{"formula": "Dy5Pd2Al", "sg": "I4/mcm", "xc": "r²SCAN", "remark": "4f moments left out", "largest atomic moment [μB]": 0.05, "magnetisation [T]": 0.04, "size of the spin polarisation at Fermi level [%]": 0.0}
{"formula": "KPbBiF6", "sg": "P-6", "xc": "r²SCANh", "magnetic moment [μB per atom]": 0.0}
{"formula": "ThTi2O6", "sg": "C2/m", "xc": "r²SCAN+rVV10", "electron effective mass [electron masses]": 2.21}
{"formula": "EuGe2-type strontium digermanide", "xc": "PBE", "formation energy [eV per atom]": -0.5}
{"formula": "zircon (ZrSiO4)", "xc": "r²SCAN+rVV10", "magnetic moment [μB per atom]": 0.0}
{"formula": "Ti3Nb2Ge3", "sg": "P21/m", "xc": "r²SCAN", "formation energy [eV per atom]": -0.6}
{"formula": "Ca5Sb3", "sg": "P63/mcm", "xc": "PBE", "volume [Å³ per atom]": 31, "lab value": "volume = 31.02 Å³/atom (diffraction)"}
{"formula": "Nb4CuSiSb2", "sg": "I4/mcm", "case": "(110) slab, another cut", "xc": "r²SCAN", "work function [eV]": 4.7}
{"formula": "ordered Hf0.5Zr0.5", "sg": "Pmma", "case": "(001) slab", "xc": "r²SCAN+rVV10", "work function [eV]": 3.9}
{"formula": "SiC: 4H-SiC with 2 N and 1 O added, and 1 C and 1 Si removed, in charge state −1, structure 19a631", "xc": "PBEsol", "energy from the start [eV]": -2.64}
{"formula": "TaCo2Ni", "sg": "R-3m", "xc": "r²SCAN", "computed band gap [eV]": 0.0}
{"formula": "AcAlF6", "sg": "R-3", "case": "(11-20) slab", "xc": "r²SCAN+rVV10", "ionization energy [eV]": 9.3}